Measurements on ThOS (P4/nmm) find a volume of 17.66 Å³/atom (diffraction). When ThOS (thorium oxide sulfide) [P4/nmm] is calculated with DFT-PBEsol, the V/N is 17.3 Å^3/atom.